Calculated properties

Within PET-MAD-S 1.6 (machine-learned potential), Al$_{6}$AsP$_{5}$ (space group No. 115) is found to have a bulk modulus B$_{0}$ of 77 GPa.
ordered Mo$_{0.25}$W$_{0.75}$Te$_{2}$ (space group No. 187) was studied in LDA, where its wavenumber of the lowest-lying optical phonon at the Brillouin zone centre (negative if imaginary) equals 71.73 cm⁻¹.
Within r2SCAN, CoRuY$_{4}$ (space group No. 97) (in the Sc$_{4}$RuCo lattice) (remark: without LO-TO splitting) is found to have a top zone-centre optical mode of 245 cm⁻¹.
Within r2SCAN, Cu$_{3}$Sn (space group No. 194) (+1.5% [1-100]/[11-20] shear strain) (remark: without LO-TO splitting) is found to have a top zone-centre optical mode of 224 cm⁻¹.
Within HSE06, PtSnSr (space group No. 129) (remark: without LO-TO splitting) is found to have a top zone-centre optical mode of 150 cm⁻¹.
Ac$_{4}$Cl$_{4}$SSe$_{3}$ (space group No. 215) was studied in PBEsol (remark: doubtful), where its hole effective mass m$_{h}$* harmonically averaged over directions equals 1.050 m₀.
CIn$_{2}$Ti$_{6}$ (space group No. 123) was studied in MACE-MPA-0 (machine-learned potential), where its C44 equals 83.50 GPa, its Poisson's ratio (Voigt–Reuss–Hill average) equals 0.278, its isotropic aggregate V$_{P}$ equals 5.532 km s⁻¹, its transverse sound velocity v$_{t}$ of the polycrystalline aggregate equals 3.065 km s⁻¹ and its elastic Debye temperature θ$_{D}$ equals 400.0 K.
Na$_{2}$O$_{6}$TeTi (space group No. 146) was studied in HSE06, where its mean atomic volume equals 12.4 Å³ per atom.
Within OFR2, CaGeNi (space group No. 129) is found to have a density of states within about 0.2 eV of the Fermi energy of 0.709 states/eV per atom.
Nb$_{2}$PdS$_{4}$Se$_{2}$ (space group No. 12) was studied in r2SCAN+D3(BJ), where its mean atomic volume equals 20.1 Å³ per atom.
AlSnZr$_{6}$ (space group No. 187) was studied in PBEsol, where its density of states within about 0.2 eV of the Fermi energy equals 0.654 states/eV per atom.
Within r2SCAN, InAl7N5AsP2 (space group Pm) (+2% uniaxial strain along [010]) is found to have a lattice constant a of 5.958 angstrom, a lattice parameter b of 3.520 angstrom, a c-axis lattice parameter of 11.16 angstrom, a ρ of 3.623 g/cm3, an average nearest-neighbor distance of 2.021 angstrom and a distance from phosphorus to the closest atom in its first coordination shell of 2.236 angstrom.
FePt2In (space group P4/mmm) was studied in PBEsol (remark: not the ground state), where its density of states within about 0.2 eV of the Fermi energy equals 0.676 states/eV per atom, its mean Fermi speed equals 4.105 10⁵ m/s, its spin polarization near the Fermi level equals -56.06 %, its arithmetic mean of the Voigt and Reuss shear moduli equals 56.08 GPa, its VRH-averaged elastic modulus E equals 153.4 GPa and its C11 equals 270.6 GPa.
Within HSE06, AgInSr (space group No. 12) is found to have a density of states within about 0.2 eV of the Fermi energy of 0.442 states/eV per atom.
Within MACE-MPA-0 (machine-learned potential), AgCLu$_{2}$ (space group No. 166) is found to have a formation enthalpy of -0.37 eV per atom.
Within HSE06, ilmenite-type ZnSnO3 (space group R-3) (+2.4% uniaxial strain along [0001]) is found to have an average transverse strain of -0.457 %.
Within r2SCAN+SOC, AuTi$_{5}$ (space group No. 65) is found to have a mean atomic volume of 16.9 Å³ per atom.
Within r2SCAN, ScAlCO (space group P63mc) (+1.6% uniaxial strain along [1-100]) is found to have a mean atomic volume of 11.8 Å³ per atom. When unstrained ScAlCO (R-3m) is measured, the volume is 11.55 Å³/atom (293 K, diffraction).
AlFeHfRu (space group No. 216) was studied in PBEsol, where its computed VBM–CBM gap equals 0.00 eV.
InGaAt6 (space group C2) was studied in PET-MAD-S 1.6+D3(BJ) (machine-learned potential), where its formation enthalpy equals -0.53 eV per atom.
Pd5Mg (space group P-62m) was studied in r2SCAN, where its phonon-limited basal-plane resistivity at 300 K equals 20.10 uOhm cm, its e-ph resistivity at 300 K (I ∥ c) equals 24.50 uOhm cm, its electron-phonon coupling constant λ equals 0.246 and its mean free path of electrons at 300 K equals 8.174 nm.
ordered GaP$_{0.4}$As$_{0.6}$ (space group No. 119) was studied in B1WC, where its computed min. direct gap equals 1.759 eV. When GaP0.4As0.6 (alloy, F-43m) is measured, the band gap is 1.91 eV (300 K).
Within r2SCAN+D4, CsKLi$_{4}$Rb$_{2}$Te$_{4}$ (space group No. 107) is found to have an electron effective mass of 0.27 m₀.
Within HSE06, zinc-blende gallium monoarsenide (space group No. 216) is found to have a computed min. direct gap of 1.391 eV. When it is measured, the band gap is 1.43 eV (bulk).